Formula & Space group & System & Method & Remark & Result & measured \\
\hline
CuAu-I ordered InGaAs2 & P-4m2 & - & HSE03 & - & calculated smallest direct gap 0.492 eV & Ga0.5In0.5As (alloy, F-43m): band gap 0.75 eV \\
ScPS$_4$ & P-1, No. 2 & -2.25% biaxial strain in the (001) plane & rev-vdW-DF2 & - & electron effective mass 0.93 m_e & - \\
NbGe$_2$ & I4/mmm, No. 139 & +1.5% biaxial strain in the (001) plane, other dimensions held & HSE & - & calculated band gap 0.00 eV & unstrained NbGe2 (P6222): band gap 0 eV (a metal, no gap) \\
Ta$_2$MnOs & P4/mmm, No. 123 & - & GGA-PBEsol & - & formation energy -0.28 eV/atom & - \\
Ba$_3$SrFe$_2$Se$_9$ & P3m1, No. 156 & - & HSE12s & not the ground state & volume 29.7 Å³/atom & - \\
Nb$_2$Se$_3$ & P2$_1$/m, No. 11 & +3.6% biaxial strain in the (100) plane, other dimensions held & PBEsol+D3(BJ)-ATM & - & calculated band gap 0.00 eV & unstrained Nb2Se3 (P21/m): band gap 0 eV (a metal, no gap) \\
BaAl$_2$ZrO$_6$ & R-3, No. 148 & - & SevenNet-l3i5+D3(BJ) (machine-learned potential) & - & bulk modulus 105 GPa & - \\
Pb$_4$STe$_3$ & R-3m, No. 166 & R3m order with 12% unlike pairs & SOGGA & doubtful: it includes the strain energy of another functional's geometry & energy relative to the R-3m order 1.010 meV/atom & - \\
InSbS$_2$ & R3m, No. 160 & +1.5% biaxial strain in the (0001) plane & rVV10 & - & volume 27.0 Å³/atom & - \\
PtCu3 & Pm-3m & +2% biaxial strain in the (110) plane, other dimensions held & vdW-DF & - & density of states within about 0.2 eV of the Fermi level 0.384 states/eV per atom & - \\
Ca2MnWO6 & P21/c & - & GGA-PBEsol & - & lattice constant a 5.406 Å; lattice constant b 5.631 Å; lattice constant c 9.410 Å; density 5.855 g/cm³; mean distance to the nearest neighbour 2.026 Å; β of the conventional cell 124.8 ° & a = 5.469, b = 5.65 Å (295 K, neutron powder diffraction, on the paper's own axes) \\
LaScAl$_2$O$_6$ & P-3m1, No. 164 & +0.5% uniaxial strain along [11-20] & GGA-PBEsol & - & volume 11.8 Å³/atom & - \\
In7Te & Fm-3m & -0.75% uniaxial strain along [110] & GGA-PBEsol & doubtful: the k-mesh, or the interpolation on it, may be too coarse & volume 26.6 Å³/atom & - \\
Ta2SnO6 & C2/c & at 20 GPa & r²SCAN & - & volume 10.6 Å³/atom & Ta2SnO6 (Cc) at ambient pressure: volume 12.85 Å³/atom (diffraction) \\
Mg$_8$SeTe$_7$ & Pmm2, No. 25 & +1.5% uniaxial strain along [010] & SCAN & - & volume 32.7 Å³/atom & - \\
YBiO$_2$Se & Cmcm, No. 63 & - & HSE & - & electron effective mass 0.56 m_e & - \\